FeCo5Zn2 (I4/mmm) by PBEsol -> formation energy 0.00 eV/atom
ordered W0.75Mo0.25S2 (P-6m2, No. 187) by HSE06+D3(BJ) -> computed widest gap near the Fermi level 1.294 eV, computed gap between filled and empty levels 1.294 eV; vs expt.: W0.75Mo0.25S2 (alloy, P63/mmc): band gap 2.27 eV (1 layer, 300 K, scanning tunnelling spectroscopy)
AgIn4Rh5 (P4/mmm, No. 123) by r2SCAN+rVV10 -> volume 16.1 Å³/atom
Pd2Au4In3, (001) film, about 8 Å thick (on the ordered crystal's own axes), with Ag for the outermost In by BEEF-vdW -> work function 4.86 eV